Calculated properties

Formula & Symmetry & experimental value & Method & Calculated bandgap energy [eV] \\
\hline
ordered Ga0.25Al0.75N & #8 & Ga0.25Al0.75N (alloy, wurtzite, P63mc): band gap = 5.25 eV (film, 300 K, deep-UV photoluminescence) & r2SCAN meta-GGA & 4.09 \\